Computed values

CsCl-type NiGa by r2SCAN+rVV10 -> cell volume per atom 12 Å^3/atom [observed: volume 12.09 Å³/atom (diffraction)]
AgBiP2S6 (space group P-1) by SCAN -> unit cell dimension a 6.440 angstrom, unit cell dimension b 7.299 angstrom, cell parameter along the c axis 9.771 angstrom, α 93.54 deg, ∠(a, c) 90.42 deg, interaxial angle gamma 96.08 deg [observed: a = 6.383, b = 7.144, c = 9.537 Å (single crystal, 298 K, single-crystal X-ray diffraction, on the paper's own axes)]
RbBa2P5O15 (space group Pc) by BLYP -> cell volume per atom 16 Å^3/atom [observed: volume 14.94 Å³/atom (173 K, diffraction)]
monoclinic Ga$_2$O$_3$ by PBE+D3 -> stiffness matrix element C33 316 GPa, stiffness matrix element C44 48.3 GPa, stiffness matrix element C66 90.1 GPa
hexagonal Tl (space group P6$_3$/mmc, no. 194) by LAK -> isotropic shear modulus 4.81 GPa, Young's modulus (isotropic average) 13.3 GPa, Poisson's ratio (polycrystalline average) 0.388, stiffness matrix element C11 24.8 GPa, stiffness matrix element C12 18.6 GPa, stiffness matrix element C13 14.9 GPa [observed: shear modulus 2.8 GPa (hexagonal), Young's modulus 7.89 GPa, Poisson's ratio 0.45 (polycrystal, 295 K), C11 40.8 GPa (single crystal, 300 K), C12 35.4 GPa (single crystal, 300 K, ultrasonic pulse-echo), C13 29.9 GPa (hexagonal, single crystal, 298 K)]
MoPt2-type VPt$_2$ by HSE06 -> unit cell dimension a 2.736 angstrom, unit cell dimension b 3.849 angstrom, cell parameter along the c axis 8.338 angstrom [observed: a = 2.724, b = 8.302 Å (X-ray powder diffraction, on the paper's own axes)]
CsIO3 (space group R3m), on the r2SCAN structure by an optimally tuned hybrid with spin-orbit coupling -> theoretical minimum direct energy gap 5.15 eV [observed: band gap 4.2 eV (powder)]
rock-salt YbTe by PBE0 -> K$_0$ 38 GPa [observed: bulk modulus 46 GPa (powder, high-pressure X-ray diffraction)]